Calculated properties

formula, space group, functional, result, experiment
monoclinic Hf5N4Se4, "P2/m, no. 10", hybrid DFT (HSE06), calculated smallest direct gap 1.10 eV, -
tetragonal Al2TlNaSe4, "I422, no. 97", r²SCAN+rVV10, cell volume per atom 24 Å³ per atom, -
rhombohedral MoCoN2, "R3m, no. 160", DFT (r2SCAN), heat of formation -0.2 eV/atom, -
orthorhombic AuCs4Sb, "Cmcm, no. 63", hybrid DFT (HSE06), calculated smallest direct gap 0.58 eV, -
MgPt, P4/mmm, DFT-PBEsol, density 11.88 g/cm3; DOS(EF) 0.21 per eV per atom, -
rhombohedral CuAc2, "R-3m, no. 166", DFT-PBE, density 7.98 g/cm3; ΔE vs. competing phases 34 meV atom⁻¹; cohesive energy 3.70 eV/atom; DOS(EF) 1.28 per eV per atom, -
orthorhombic Sm2KSb3Se8, "Pnma, no. 62", r²SCAN+rVV10, cell volume per atom 27 Å³ per atom, -
BiInO3, R3c, DFT (r2SCAN), net magnetic moment μ 0.0 μ_B/atom, -
orthorhombic SeOF2 (seleninyl fluoride), "Pca2_1, no. 29", r²SCAN+rVV10, net magnetic moment μ 0.0 μ_B/atom, -
WO3, I4mm, r²SCAN+rVV10, calculated bandgap energy 1.1 eV, "WO3 (phase not stated): band gap = 2.7 eV (indirect, approximate)"
orthorhombic CsSnCl3 (cesium tin chloride), "Cmc2_1, no. 36", r²SCAN+rVV10, cell volume per atom 34 Å³ per atom, CsSnCl3 (Pm-3m): volume = 33.35 Å³/atom (diffraction)
PbFCl-type dysprosium oxychloride, -, r²SCAN+rVV10, cell volume per atom 16 Å³ per atom, -